Calculated properties

hexagonal titanium(IV) oxide in P6222, ε_biax = -4.5% in the (11-20) plane | HSE06 | calculated band gap 5.11 eV [measured: unstrained TiO2 (I41/amd): band gap = 3.4 eV]
trigonal ordered InP0.5As0.5 in P3m1 | r²SCAN+D3(BJ) (remark: doubtful: it includes the strain energy of another functional's geometry) | enthalpy of formation -0.35 eV per atom
hexagonal B4Ir5 in P63/mmc, ε_biax = +3% in the (0001) plane | PET-OMAD-S (machine-learned potential) | strain energy per atom 17.32 meV atom⁻¹ | half-trace of the in-plane stress tensor (compression negative) 8.847 GPa
NiAs-type PtBi in P63/mmc, at 1.5 GPa | rev-vdW-DF2 | cell volume per atom 23.7 Å3/atom [measured: PtBi (P63/mmc) at ambient pressure: volume = 22.13 Å³/atom (diffraction)]
rhombohedral C5Hf4W in R-3m, ε_biax = +0.5% in the (0001) plane | MACE-MPA-0 (machine-learned potential) | cell volume per atom 12.1 Å3/atom
ZrTaWC3 in P-3m1, P-3m1 order with 33% unlike pairs | PET-MAD-S 1.6 (machine-learned potential) | enthalpy of formation -0.56 eV per atom
rhombohedral SSe2Te2Zn5 in R3m | SevenNet-l3i5 (machine-learned potential) | cell volume per atom 25.3 Å3/atom
trigonal Al10NbW in P312, ε_biax = -0.75% in the (0001) plane | MACE-MPA-0 (machine-learned potential) | cell volume per atom 15.3 Å3/atom
trigonal scandium(III) iodide in P-31m | HSE06 | calculated direct band gap 2.973 eV
rutile germanium(IV) oxide in P42/mnm | PBE | lowest zone-centre optic mode frequency (negative when imaginary) 151.1 1/cm
tetragonal O2PbSnTe in I4mm | PBEsol | D(E) averaged from about 0.2 eV below to about 0.2 eV above EF 0.297 states/eV per atom
hexagonal BiFe3GaMn3 in P-6m2 | PBEsol | D(E) averaged from about 0.2 eV below to about 0.2 eV above EF 0.876 states/eV per atom | spin polarization P close to the Fermi level 14.11 % | largest local magnetic moment (spin contribution) 2.066 Bohr magnetons
baddeleyite-type hafnium(IV) oxide, ε_biax = -3% in the (001) plane | PBEsol | a 4.946 Å | cell parameter along the b axis 5.019 Å | unit-cell edge length c 5.418 Å | density 10.52 g cm⁻³ | mean nearest-neighbor separation 2.031 Å | min. Hf–1NN distance 1.994 Å [measured: HfO2 (P21/c): a = 5.116, b = 5.172, c = 5.295 Å (on the paper's own axes); unstrained HfO2 (monoclinic, baddeleyite type, P21/c): density = 10.108 g/cm³ (298 K, X-ray density)]
SnGe7Si2 in R3m, +2% biaxial strain in the (0001) plane | PBE (remark: doubtful) | D(E) averaged from about 0.2 eV below to about 0.2 eV above EF 0.040 states/eV per atom
trigonal C2IY3 in P-3m1 | PBEsol | cell volume per atom 20.2 Å3/atom
wurtzite indium monoarsenide | GFN1-xTB (tight binding) | second-order elastic constant C44 11.18 GPa | Poisson's ratio νH in the Hill approximation 0.378 | empirically predicted hardness HV 2.124 GPa | longitudinal sound velocity vl (polycrystalline) 3.580 km/s | speed of sound (shear waves, polycrystal) 1.585 km/s | elastic-constant Debye temperature TD 175.1 K [measured: InAs (F-43m): Poisson's ratio = 0.28 (polycrystal), Knoop hardness = 380 kgf/mm² (25 g load, orientation-dependent), longitudinal speed of sound = 4.35 km/s, transverse speed of sound = 2.35 km/s; InAs (sphalerite, F-43m): Debye temperature = 249 K (0 K)]